Task: estimate the HSE06 result for lead monoxide (PbO) (Cmcm).
Answer: computed direct band gap 2.32 eV
Measurements on PbO (P4/nmm) find a smallest direct gap of 2.84 eV (300 K, optical absorption).

Q: What does HSEsol give for MgCdTe2 (P-4m2)?
A: The computed direct band gap is 2.29 eV, the computed Eg (with SOC) is 1.99 eV, the ρ is 4.84 g/cm³ and the energy relative to competing phases is 3 meV atom⁻¹.

Task: estimate the HSE06 result for LiCuIn2Se4 (I-4).
Answer: computed direct band gap 1.53 eV
In the lab, LiCuIn2Se4 (alloy, I-42d) shows a band gap of 1.5 eV.

Q: What does HSE06+D3 give for CuPt-ordered GaAlAs2 (R3m)?
A: The computed direct band gap is 1.93 eV, the computed Eg (with SOC) is 1.82 eV, the ρ is 4.63 g/cm³ and the energy relative to competing phases is 4 meV atom⁻¹.

Q: What does HSE06 give for SrAg2SiSe4 (I222)?
A: The computed direct band gap is 1.34 eV and the computed Eg (with SOC) is 0.97 eV.

Q: What does r²SCAN+U give for Cr2SnSeO8 (Cmmm)?
A: The computed direct band gap is 1.12 eV and the computed Eg (with SOC) is 0.94 eV.

Q: What does HSE06 give for K5Te3 (I4/m)?
A: The computed direct band gap is 0.97 eV.

Q: What does HSE06 give for OsAl3 (P42/mnm)?
A: The computed direct band gap is 1.44 eV and the computed Eg (with SOC) is 0.85 eV.

Task: estimate the HSE06 result for In2GeTe (I-42d).
Answer: computed direct band gap 0.39 eV, computed Eg (with SOC) 0.21 eV, ρ 5.45 g/cm³ and energy relative to competing phases 10 meV atom⁻¹

Q: What does HSE06 give for Sr14Sn3As12 (R3)?
A: The computed direct band gap is 1.51 eV and the computed Eg (with SOC) is 1.46 eV.

Task: estimate the HSE06 result for Zn2In2O5 (R3m).
Answer: computed direct band gap 2.47 eV, ρ 6.29 g/cm³ and energy relative to competing phases 86 meV atom⁻¹

Task: estimate the HSE06 result for La3Au3Sb4 (I-43d).
Answer: computed direct band gap 1.05 eV
Experimentally, La3Au3Sb4 (I-43d) has a smallest direct gap of 0.7 eV (polycrystal, optical reflectivity).

Q: What does r²SCAN+rVV10 give for CdTi2O5 (Cmcm)?
A: The computed direct band gap is 3.17 eV.

Task: estimate the HSE06 result for Ge2Te3 (C2/c).
Answer: computed direct band gap 1.58 eV

Q: What does r²SCAN+U give for Ba3Fe2TeO9 (P63mc)?
A: The computed direct band gap is 2.84 eV and the computed Eg (with SOC) is 2.83 eV.

Task: estimate the HSE06 result for ZnZrNb2O8 (P2).
Answer: computed direct band gap 4.92 eV and computed Eg (with SOC) 4.86 eV

Q: What does HSE06 give for CaBi4O9 (P2/c)?
A: The computed direct band gap is 2.38 eV and the computed Eg (with SOC) is 2.10 eV.

Q: What does HSE06 give for Gd2WO6 (P212121)?
A: The computed direct band gap is 4.95 eV and the computed Eg (with SOC) is 4.87 eV.

Task: estimate the HSE06+D3 result for Li2PtO2 (Immm).
Answer: computed direct band gap 3.79 eV, ρ 8.10 g/cm³ and energy relative to competing phases 31 meV atom⁻¹

Q: What does HSE06 give for AgIn2AsTe2 (Cc)?
A: The computed direct band gap is 0.69 eV.

Q: What does HSE06 give for alpha-samarium metaborate (remark: 4f levels left out)?
A: The computed direct band gap is 7.48 eV.

Q: What does r²SCANh give for rhombohedral lanthanum aluminum oxide (R-3c)?
A: The computed direct band gap is 5.26 eV, the computed Eg (with SOC) is 5.21 eV, the ρ is 6.56 g/cm³ and the energy relative to competing phases is -73 meV atom⁻¹.
Experiment gives it a band gap of 5.6 eV (single crystal, optical measurement) and a density of 6.51 g/cm³ (pseudocubic perovskite, single crystal, 298 K).

Task: estimate the HSE06 result for GaSiTe (R-3m).
Answer: computed direct band gap 1.71 eV

Q: What does HSE06 give for AgGaTeSe (Cc)?
A: The computed direct band gap is 1.29 eV.